First-principles data

strontium zinc oxide (SrZnO₂) in R-3m, rhombohedral, at a pressure of 3 GPa / PBEsol+D3(BJ)+U (remark: without LO-TO splitting) / highest zone-center phonon frequency: 789 cm⁻¹
Pd₅ZnAs in P4/mmm, tetragonal / HSE06 (remark: without LO-TO splitting) / highest zone-center phonon frequency: 241 cm⁻¹
WFeCoSi in F-43m, cubic, lattice parameters set to NbFeCoSi values / PET-OMat-S (machine-learned potential) (remark: without LO-TO splitting) / highest zone-center phonon frequency: 250 cm⁻¹
Ta₂Pt in I4/mmm, tetragonal / PET-OMat-S (machine-learned potential) (remark: without LO-TO splitting) / highest zone-center phonon frequency: 171 cm⁻¹
NaMg₂AlS₄ in I-42m, tetragonal, (100) in-plane biaxial strain of +1.2% / r²SCAN (remark: without LO-TO splitting) / highest zone-center phonon frequency: 436 cm⁻¹
Cr3Ge in Pm-3n / r²SCAN (remark: without LO-TO splitting) / highest zone-center phonon frequency: 330 cm⁻¹
CsKS in R-3m / GGA-PBEsol (remark: without LO-TO splitting) / highest zone-center phonon frequency: 179 cm⁻¹
Pt3Ag2Cu in P-3m1, +2% uniaxial strain along [11-20] / EAM (force field) (remark: without LO-TO splitting) / highest zone-center phonon frequency: 234 cm⁻¹
Sn₂CSi in R3m, rhombohedral / PET-OMAD-S (machine-learned potential) (remark: without LO-TO splitting) / highest zone-center phonon frequency: 755 cm⁻¹
Ti₃Ir₂Ga₃ in P-62m, hexagonal / PET-OMAD-S (machine-learned potential) (remark: without LO-TO splitting) / highest zone-center phonon frequency: 309 cm⁻¹
Pb4CdSTe4 in R3m / r²SCAN (remark: without LO-TO splitting) / highest zone-center phonon frequency: 189 cm⁻¹
chromium tetraboride (CrB₄) in Immm, orthorhombic, -1.6% strain applied along the [100] axis / HSE06 (remark: without LO-TO splitting) / highest zone-center phonon frequency: 1018 cm⁻¹
In₃Al₄P₄As₃ in R3m, rhombohedral, at a pressure of 2 GPa / GGA-PBEsol (remark: without LO-TO splitting) / highest zone-center phonon frequency: 456 cm⁻¹
ZrCuAl₅ in P4/mmm, tetragonal / GGA-PBEsol (remark: without LO-TO splitting) / highest zone-center phonon frequency: 339 cm⁻¹
CdHgZn2S4 in R3m, -4.5% uniaxial strain along [11-20], other dimensions held / Stillinger-Weber (force field) (remark: without LO-TO splitting) / highest zone-center phonon frequency: 472 cm⁻¹
NbAgRu in P6₃/mmc, hexagonal, lattice parameters set to NbCuAg values / MACE-MPA-0 (machine-learned potential) (remark: without LO-TO splitting) / highest zone-center phonon frequency: 230 cm⁻¹
Pd₄Au in Immm, orthorhombic, (010) in-plane biaxial strain of +0.5% / EAM (force field) (remark: without LO-TO splitting) / highest zone-center phonon frequency: 193 cm⁻¹
8H-zinc(II) sulfide in P6₃mc, hexagonal, at a pressure of 3 GPa / r²SCAN (remark: without LO-TO splitting) / highest zone-center phonon frequency: 356 cm⁻¹ [lab value: ZnS (F-43m) at ambient pressure: highest zone-centre phonon = 277 cm⁻¹ (Raman scattering at room temperature)]
Zr₃Ti₆CN₂ in C2/m, monoclinic, (001) in-plane biaxial strain of +2.4% / r²SCAN (remark: without LO-TO splitting) / highest zone-center phonon frequency: 630 cm⁻¹
Mg2CuAlSe4 in I-42m, +1.5% biaxial strain in the (100) plane / SOGGA (remark: without LO-TO splitting) / highest zone-center phonon frequency: 344 cm⁻¹
ScNbMoGa in P4mm, tetragonal, +1% biaxial strain parallel to (110), zero out-of-plane strain / HSE06 (remark: without LO-TO splitting) / highest zone-center phonon frequency: 274 cm⁻¹
NaAgTe in F-43m, cubic / GGA-PBEsol (remark: without LO-TO splitting) / highest zone-center phonon frequency: 187 cm⁻¹
ZnGa₂GeO₆ in P-3m1, trigonal / rVV10 (remark: without LO-TO splitting) / highest zone-center phonon frequency: 741 cm⁻¹
AlNi2Cu3 in P6/mmm / HSE12s (remark: without LO-TO splitting) / highest zone-center phonon frequency: 392 cm⁻¹